With DFT (PBE), we obtain for tetragonal SiS2 a volume per atom of 23.2 Å^3/atom. As measured, it has a volume of 21.34 Å³/atom (diffraction).
With PET-MAD-S 1.6 (machine-learned potential), we obtain for Zr2Ga in I4/mcm, #140 a volume per atom of 20.6 Å^3/atom. In the lab, Zr2Ga (I4/mcm) shows a volume of 20.39 Å³/atom (diffraction).
With MACE-MPA-0 (machine-learned potential), we obtain for SrTe2O6 in Cmcm, #63 a volume per atom of 15.1 Å^3/atom.
Calculations on rock-salt LiBr in Fm-3m, #225 with DFT (r2SCAN) yield a volume per atom of 20.7 Å^3/atom. When it is measured, the volume is 20.81 Å³/atom (diffraction).
With DFT (PBEsol), we obtain for PdNiAgIn2 in P3m1, #156 a volume per atom of 17.6 Å^3/atom.
With DFT (PBE), we obtain for V2Cl in C222, #21 a volume per atom of 15.1 Å^3/atom.
With MACE-MPA-0 (machine-learned potential), we obtain for LuSi2NbO8 in I-4m2 a volume per atom of 11.2 Å^3/atom.
Calculations on In3Al3P3Sb2As in P31m, #157 with DFT (PBE) yield a volume per atom of 26.8 Å^3/atom.
With PET-OMAD-S (machine-learned potential), we obtain for ordered W0.5Mo0.5 in Cmme, #67 a volume per atom of 15.5 Å^3/atom.
Calculations on ordered Sr0.5Ca0.5 in Pmma, #51 with PET-OMAD-S (machine-learned potential) yield a volume per atom of 46.0 Å^3/atom.
Calculations on wurtzite InSb in P63mc with DFT (LDA) yield a volume per atom of 33.7 Å^3/atom. When InSb (F-43m) is measured, the volume is 34.12 Å³/atom (diffraction).
With r²SCAN+rVV10, we obtain for Ca3NP in Pm-3m a volume per atom of 20.7 Å^3/atom. In experiments on it, the volume is 21.16 Å³/atom (diffraction).